Calculated properties

| compound | symmetry | case | functional | remark | result | measured |
|---|---|---|---|---|---|---|
| intermetallic ZrV₃Ru₄ | Im3̄m, #229 | - | AM05 | doubtful: it includes the strain energy of another functional's geometry | formation enthalpy -0.22 eV/atom | - |
| titanium tantalum aluminum carbide Ti₅TaAl₂C₄ | P3̄m1, #164 | - | MACE-MPA-0 (machine-learned potential) | - | elastic stiffness c44 98.48 GPa; isotropic Poisson ratio (VRH) 0.210; longitudinal wave velocity of the polycrystalline aggregate 7.235 km/s; polycrystalline shear wave velocity 4.383 km/s; Debye temperature from elastic constants 616.1 K | - |
| NaAlSe2 | R-3m | - | LC-ωPBE | - | computed band gap 7.27 eV | - |
| intermetallic Mg₂NiCu₃ | R3̄m, #166 | - | r2SCAN | - | calculated density 6.017 g/cm^3; mean nearest-neighbour (NN) spacing 2.570 angstrom; cell parameter a 4.852 angstrom; lattice constant c 12.10 angstrom; mean bond length between the Ni site and its 12 nearest neighbours 2.649 angstrom | - |
| intermetallic TiIr₇ | Fm3̄m, #225 | ε_biax = +1% in the (001) plane | r2SCAN | without LO-TO splitting | top zone-centre optical mode 207 cm⁻¹ | - |
| scandium selenide Sc₂Se | P6₃mc, #186 | in the unit cell of Sc₂S | HSE06 | without LO-TO splitting | top zone-centre optical mode 282 cm⁻¹ | - |
| silver manganese gallium selenide AgMn₂GaSe₄ | I4̄2m, #121 | - | PBEsol | not the ground state | Hill-averaged shear modulus GH 14.72 GPa; VRH Young's modulus 40.77 GPa; elastic stiffness c11 72.81 GPa; elastic stiffness c12 55.86 GPa; elastic stiffness c13 51.56 GPa; elastic stiffness c33 67.78 GPa | - |
| calcium manganese phosphide CaMn₂P₂ | P3̄m1, #164 | +0.75% [0001] uniaxial strain | HSE06 | - | largest single-site spin moment (m_max) 4.517 μB | unstrained CaMn2P2 (P-3m1): ordered moment = 4.2 μB (single crystal, for Mn, 6 K, single-crystal neutron diffraction) |
| palladium monogermanide | P2₁3, #198 | under 5 GPa | PBEsol | - | lowest zone-centre optic mode frequency (negative when imaginary) 67.55 cm⁻¹ | - |
| tungsten iron cobalt silicide WFeCoSi | F4̄3m, #216 | in the unit cell of NbFeCoSi | BEEF-vdW | - | net spin moment 0.67 μB per atom | - |
| Cd3In3P3Se2S | Cm | at 1.5 GPa | r2SCAN | - | lowest zone-centre optic mode frequency (negative when imaginary) 42.13 cm⁻¹ | - |
| double perovskite strontium aluminum tantalate | - | under 10 GPa | AM05 | - | computed band gap 3.69 eV | - |